Computed values

Mg4CoNiO6 in C2/m
functional: BEEF-vdW
remark: doubtful: it includes the strain energy of another functional's geometry
formation energy: -2.08 eV per atom

CaZnOS in P63mc, No. 186, -0.75% uniaxial strain along [11-20]
functional: r2SCAN meta-GGA
lattice constant a: 3.749 Å
lattice constant c: 11.36 Å
density: 3.704 g/cm³
mean distance to the nearest neighbour: 2.104 Å
shortest distance from O to its first shell of neighbours: 1.897 Å
longest distance from O to its first shell of neighbours: 1.897 Å
measured: unstrained CaZnOS (P63mc): a = 3.757, c = 11.404 Å; unstrained CaZnOS (hexagonal, P63mc): density 3.66 g/cm³ (calculated from lattice parameters)

C3Si5Ge8 in R3m, No. 160
functional: DFT (PBEsol)
elastic Debye temperature: 466.1 K

TiNiPt5 in P4/mmm, No. 123
functional: EAM (force field)
remark: without LO-TO splitting
highest zone-center phonon: 249 cm⁻¹

CaLaAuZn in F-43m, No. 216
functional: HSE06 hybrid DFT
bulk modulus: 52 GPa

MgSn2O5 in Cmcm, No. 63
functional: DFT (PBEsol)
remark: without LO-TO splitting
highest zone-center phonon: 729 cm⁻¹

Y4Au3Cd in P4/mmm, on the lattice of Y4Au3Zn
functional: HSE06 hybrid DFT
remark: without LO-TO splitting
highest zone-center phonon: 183 cm⁻¹

ZnGaSnBi2Sb in Imm2, No. 44
functional: r²SCAN+SOC
remark: doubtful
density of states within about 0.4 eV of the Fermi level: 0.129 states/eV per atom

Rb2HfBr4I2 in C2/m, No. 12, +2.4% uniaxial strain along [010], other dimensions held
functional: DFT (PBEsol)
remark: without LO-TO splitting
highest zone-center phonon: 193 cm⁻¹

In2SnSTe2 in P3m1
functional: optB88-vdW
calculated band gap: 0.00 eV

Sc2TeS in P63/mmc
functional: PET-MAD-S 1.6 (machine-learned potential)
bulk modulus: 81 GPa

ordered Al0.75In0.25Se2 in Cm, No. 8
functional: PBEsol+D3(BJ)
hole mass (harmonic mean over directions): 0.590 m_e